DFT results

[r²SCAN] trigonal Ac2Hf3O9 in #165: formation energy from the elements = -3.76 eV atom⁻¹
[r2SCAN+rVV10] tetragonal Ta2Se in #129: ħω_p (largest principal component) = 3.07 eV, difference between the maximum and minimum plasma frequencies = 0.88 eV
[r2SCAN+D4] orthorhombic AlOCl (aluminum chloride oxide) in #29: wavenumber of the lowest optical phonon at the Γ point = 41 cm-1, highest phonon frequency at Γ with the non-analytical term correction = 848 cm-1, minimum eigenvalue of the static dielectric tensor = 3.64
[r²SCAN] rhombohedral Na2Mg3Cl8 in #166: ρ = 2.19 g cm⁻³, formation energy with respect to competing phases = 1 meV atom⁻¹, cohesive energy of the solid = 3.50 eV atom⁻¹
[r²SCAN] rhombohedral BaO (baria) in #160: optical permittivity ε_opt = 3.95, wavenumber of the lowest optical phonon at the Γ point = 12 cm-1, highest phonon frequency at Γ with the non-analytical term correction = 412 cm-1, average frequency of the IR-active modes = 26 cm-1; vs expt.: BaO (Fm-3m): electronic permittivity = 3.83
[r²SCAN] B2 LiMg: magnetic moment per atom = 0.00 μB per atom
[r2SCAN+rVV10] LuIn6P7S28 in I-4: ρ = 3.23 g cm⁻³, formation energy with respect to competing phases = 32 meV atom⁻¹, cohesive energy of the solid = 3.69 eV atom⁻¹
[HSE] tetragonal BiCuOSe (bismuth copper selenium oxide) in #129: calculated band gap = 1.15 eV; vs expt.: band gap = 0.8 eV (ZrSiCuAs type, indirect)
[optB86b-vdW] 1T-platinum ditelluride: ρ = 9.96 g cm⁻³, formation energy with respect to competing phases = -73 meV atom⁻¹, density of states at the Fermi energy = 0.46 per eV per atom; vs expt.: density = 10.16 g/cm³ (moncheite)
[GGA-PBEsol] tetragonal Sr3CaPt2 in #115: resistivity ρ at 300 K = 18.6 micro-ohm cm
[r2SCAN+rVV10] HfNCl in R-3m: wavenumber of the lowest optical phonon at the Γ point = 109 cm-1, highest phonon frequency at Γ with the non-analytical term correction = 706 cm-1, minimum eigenvalue of the static dielectric tensor = 5.23
[r²SCAN] cubic Nb3Os in #225: lowest principal value of ρe-ph at room temperature from the r2SCAN functional = 7.23 micro-ohm cm, r2SCAN electrical resistivity anisotropy ratio (max/min) = 1, electron-phonon resistivity at 77 K in the Ziman approximation = 0.86 micro-ohm cm, r2SCAN phonon-limited TCR at room temperature = 0.38 % per K, Drude momentum relaxation time at room temperature calculated with r²SCAN = 16.8 fs, r2SCAN plasma frequency = 6.36 eV